DFT results

1. MgZnF4 (magnesium zinc fluoride) (P-42_1m, no. 113), substitutional antimony impurity at the zinc site, 1 out of 4: GGA-PBE cell parameter a 4.787 Å, cell length c 6.550 Å, avg. dopant–NN distance (6 neighbors) 2.341 Å, change in cell volume per atom 6.354 %
2. Hf8N5 (P-4m2), neutral N vacancy (site 1 of 4), 26-atom cell, Hf-rich: r²SCAN E_f 0.12 eV
3. As2Cl2LuV (Pm, no. 6), isolated sheet, 1 monolayer: PBE+D3(BJ) avg. NN distance rNN 2.450 Å, thickness t measured between outermost atomic centres 3.622 Å, cell parameter a 3.524 Å, unit-cell edge length b 6.314 Å
4. Pt4SSe3Te4 (P3m1, no. 156): optB88-vdW N(E) within ~0.4 eV of EF 0.357 states/eV per atom
5. full-Heusler Co2SnTi: GGA-PBEsol ⟨vF⟩ 2.735 10⁵ m/s, largest local magnetic moment (spin contribution) 1.011 Bohr magnetons [experiment: ordered moment 1.03 μB (for Co, Moment per Co)]
6. NaMnSb (sodium manganese antimonide) (P4/nmm, no. 129), (100)-oriented surface, slab thickness = 8.7 Å: GGA-PBEsol (remark: not the ground state) surface formation energy 0.65 J/m^2
7. Ge5Si4Sn3 (P3m1, no. 156), neutral germanium vacancy (site 5 of 5), supercell of 36 atoms: r²SCAN average displacement of first-nearest-neighbor atoms away from the defect site -0.503 Å, largest displacement magnitude among host-lattice atoms 0.552 Å
8. B2S2Te (I4_1md, no. 109), substitutional arsenic impurity at the sulfur site, 1 out of 12: GGA-PBE (remark: doubtful) total spin moment per cell 0.334 Bohr magnetons, largest local magnetic moment (spin contribution) 0.042 Bohr magnetons